Calculated properties

[PBE0] BaTi2O5 (C2), -3.6% biaxial strain in the (100) plane, other dimensions held: calculated energy band gap = 4.19 eV [experimental value: unstrained BaTi2O5 (C2): band gap 3.4 eV (single crystal, optical absorption edge)]
[DFT (PBEsol)] B2 LaHg, -1.5% isotropic strain within the (001) plane: calculated energy band gap = 0.00 eV
[DFT (PBE)] Ge2SiC (No. 160), at 12 gigapascals: calculated energy band gap = 0.00 eV
[PW91] Pb4C3Ge (No. 215): calculated energy band gap = 0.00 eV
[DFT (PBE)] zirconium titanium vanadium nitride ZrTi4V2N7 (No. 160), +1% isotropic strain within the (0001) plane: calculated energy band gap = 0.00 eV
[GW (G0W0 from PBE)] magnesium cadmium zinc sulfide MgCdZnS3 (No. 156): calculated energy band gap = 2.68 eV
[HSE06@PBE] BiSbTe3, two-dimensional crystal: calculated energy band gap = 1.20 eV
[HSE06@PBE] indium aluminum oxide InAlO3 (No. 161), -1% isotropic strain within the (0001) plane: calculated energy band gap = 3.90 eV